According to DFT (LDA), SnOS [P213, no. 198] has a calculated minimum direct band gap of 0.324 eV.
At the PBE+D3(BJ) level, In2Ga2SSe3 [R3m, no. 160] (+0.8% biaxial strain in the (0001) plane) shows a calculated minimum direct band gap of 0.260 eV.
At the PBE0 level, InCu7O4 (indium copper oxide) [P2/m, no. 10] (-1.5% biaxial strain in the (100) plane) shows a calculated minimum direct band gap of 2.504 eV.
At the HSE06@PBE level, Pb2Ge3C5 [C2, no. 5] shows a calculated minimum direct band gap of 1.719 eV.
According to hybrid DFT (HSE06), AlB4N5 [R3m, no. 160] has a calculated minimum direct band gap of 5.529 eV.
Experimentally, unstrained BaSnO3 (cubic perovskite, Pm-3m) has a smallest direct gap of 3.5 eV (approximate). According to PBE0@PBE, perovskite barium metastannate (-1.5% uniaxial strain along [001], other dimensions held) has a calculated minimum direct band gap of 3.350 eV.
According to hybrid DFT (HSE06), HfTiO4 [P21] has a calculated minimum direct band gap of 4.093 eV.
At the GW (G0W0 from PBE) level, Mo2SSe2Te [P3m1, no. 156] (at 8 GPa) shows a calculated minimum direct band gap of 1.364 eV.
According to DFT (r2SCAN), Si2C3 [I-4m2, no. 119] (+1.2% uniaxial strain along [001]) has a calculated minimum direct band gap of 1.989 eV.
At the GW (G0W0 from LDA) level, SnPtS4 (tin platinum sulfide) [P3m1, no. 156] (+1.6% biaxial strain in the (0001) plane, other dimensions held) shows a calculated minimum direct band gap of 2.027 eV.
In experiments on In0.5Ga0.5N (alloy, wurtzite, P63mc), the band gap is 1.75 eV (film, 295 K, optical absorption). At the HSE06@PBE level, InGaN2 (indium gallium nitride) [Cm, no. 8] (+2.4% biaxial strain in the (010) plane) shows a calculated minimum direct band gap of 1.185 eV.
At the hybrid DFT (HSE06) level, PtPdSe2S2 [P21/c] (+1.6% biaxial strain in the (001) plane) shows a calculated minimum direct band gap of 1.655 eV.
According to DFT (PBEsol), Ta3NbO10 (tantalum niobium oxide) [Amm2, no. 38] has a calculated minimum direct band gap of 2.725 eV.
At the HSE03 level, Sn2S3Te [R-3m, no. 166] (+1% uniaxial strain along [11-20]) shows a calculated minimum direct band gap of 0.441 eV.
According to PBE0, AlIn5SbAs5 [Pm, no. 6] has a calculated minimum direct band gap of 1.192 eV.
Experimentally, unstrained HfO2 (monoclinic, P21/c) has a smallest direct gap of 5.61 eV (powder, 300 K, diffuse reflectance). According to GLLB-SC, HfO2 [C2/m] (+1.6% biaxial strain in the (100) plane) has a calculated minimum direct band gap of 8.214 eV.
Measurements on GaN (hexagonal, P63mc) find a band gap of 3.44 eV (298 K). At the HSE06@PBE level, GaN (gallium mononitride) [P63/mmc, no. 194] shows a calculated minimum direct band gap of 2.716 eV.
At the DFT (PBEsol) level, ScInN2 (scandium indium nitride) [R-3m, no. 166] (-1.6% biaxial strain in the (0001) plane) shows a calculated minimum direct band gap of 2.629 eV.
At the vdW-DF-cx level, NaMnBi intermetallic [P4/nmm, no. 129] (+0.75% biaxial strain in the (110) plane) shows a calculated minimum direct band gap of 0.531 eV.
Measurements on unstrained Si3N4 (γ, spinel, Fd-3m) find a band gap of 5.05 eV. According to HSE06@PBE, beta-trisilicon tetranitride (+0.75% biaxial strain in the (0001) plane) has a calculated minimum direct band gap of 6.009 eV.
According to PW91, GaAlPSb [Pmm2, no. 25] (+4.5% shear strain between [010] and [001]) has a calculated minimum direct band gap of 0.374 eV.
According to GW (G0W0 from PBE), ZnCdSeTe [P3m1] has a calculated minimum direct band gap of 1.450 eV.
According to DFT (r2SCAN), InGaAl2N4 (indium gallium aluminum nitride) [Pm, no. 6] has a calculated minimum direct band gap of 2.152 eV.
According to GFN1-xTB (tight binding), SiGe [P3m1, no. 156] has a calculated minimum direct band gap of 0.421 eV.